Within HISS, YWN2 (Pnma) is found to have a calculated band gap of 0.00 eV.
Se on the O site (3-fold site) in K2Li2RhO4 (C2/m) (1 in 16) was studied in MS1, where its net magnetic moment of the simulation cell (spin only) equals 4 μB and its maximum spin magnetic moment on a single atom equals 0.652 μB.
Within r2SCAN meta-GGA, Ag3CuCo2Sn2 (R-3m) (remark: doubtful) is found to have a spin polarization P close to the Fermi level of -34.20 % and a maximum spin magnetic moment on a single atom of 1.325 μB.
W substituting for Ta in TaNb3C4 (Pm-3m) (1 in 4) was studied in r2SCAN meta-GGA, where its density of states within about 0.4 eV of the Fermi energy equals 0.342 states/eV per atom.
Ac2La4O8IBr (I4/mmm) was studied in DFT (PBEsol), where its volume per atom equals 20.5 Å³/atom.
Within HSE06 hybrid DFT, the (0 1 0) facet of Hf2NiSi2 (C2/m) (5.8 Å film) is found to have a workfunction of 4.28 eV.
A neutral Ge-on-Hf antisite in hafnium germanate (P21212) (24-atom cell, from the pure elements) was studied in r2SCAN meta-GGA (remark: doubtful), where its defect formation energy equals 6.26 eV.
A neutral Al-on-Nb antisite in D022 niobium trialuminide (I4/mmm) (36-atom cell, Nb-rich) was studied in optB86b-vdW (remark: doubtful: it includes the strain energy of another functional's geometry), where its defect formation energy equals 3.64 eV.
Within MACE-MPA-0 (machine-learned potential), Cd substituting for In (site 2 of 4) in Ni6CuIn5 (P-6m2) (1 in 15) is found to have a substitution energy of 0.41 eV.
Within r2SCAN-L, Ca3Mg4 (P63/m) is found to have a density of states within about 0.4 eV of the Fermi energy of 0.780 states/eV per atom.
tricopper antimonide (R-3m) was studied in TM (remark: doubtful), where its density of states within about 0.4 eV of the Fermi energy equals 0.270 states/eV per atom.
Within r2SCAN+rVV10, the (10-10) facet of AgCuF6 (R-3) (6.1 Å film) is found to have an ionization potential (IP) of 9.13 eV.
Within HSE06 hybrid DFT, a neutral missing Ag atom in Ti3AgCu4 (Pmm2) (32-atom cell) is found to have a density of states within about 0.4 eV of the Fermi energy of 0.580 states/eV per atom.
Within DFT (PBEsol), RbMg2Hg2As3 (Pmmm) is found to have a calculated band gap of 0.00 eV.
Within r2SCAN meta-GGA, Ag on the In site (8-fold site) in Sr3Mg2In9 (C2/m) (1 in 18) is found to have a substitution energy of 0.00 eV.
CsKTe (P4/nmm) was studied in r2SCAN meta-GGA, where its cell parameter a equals 5.591 Å, its c equals 9.192 Å, its crystal density equals 3.463 g/cm³, its average distance from each atom to its closest neighbor equals 3.601 Å and its mean separation ⟨d⟩ between tellurium and its 9 closest neighbors equals 3.811 Å.
BaIrIn2 (R3m) was studied in DFT (PBEsol), where its K0 equals 57 GPa.
The (0 0 1) facet of LaPdSn2 (Cmcm) (9.3 Å film) was studied in r2SCAN meta-GGA, where its density of states within about 0.2 eV of the Fermi energy equals 0.525 states/eV per atom.
Experimentally, AgTlI2 (I4/mcm) has a volume of 33.30 Å³/atom (diffraction). AgTlI2 (I4/mcm) was studied in DFT (PBEsol), where its volume per atom equals 31.9 Å³/atom.
The (11-20) facet of YScPd2Ga2 (P-3m1) (6.6 Å film) was studied in DFT (PBEsol), where its density of states within about 0.2 eV of the Fermi energy equals 0.946 states/eV per atom.
The (0 1 0) facet of Sc2Ag2SnS6 (C2/m) (11.2 Å film) was studied in HSEsol, where its electron affinity (EA) equals 4.15 eV.
Within HSEsol, Mn on the Ag site in silver indium selenide (R-3m) (25% Mn) (remark: doubtful: the moment doesn't fit the electron count, so bands are partly filled on this k-mesh) is found to have a calculated energy gap between occupied and unoccupied states of 0.000 eV, a net magnetic moment of the simulation cell (spin only) of 5 μB and a maximum spin magnetic moment on a single atom of 4.657 μB.
Within HSE06 hybrid DFT, neutral Li in an interstitial position in ordered WS0.5Se1.5 (Imm2) (24-atom cell) is found to have a calculated energy gap between occupied and unoccupied states of 0.000 eV.
Within DFT (PBEsol), a neutral C interstitial in CaAu2Zn5 (Immm) (24-atom cell, from the pure elements) is found to have a defect formation energy of 2.54 eV.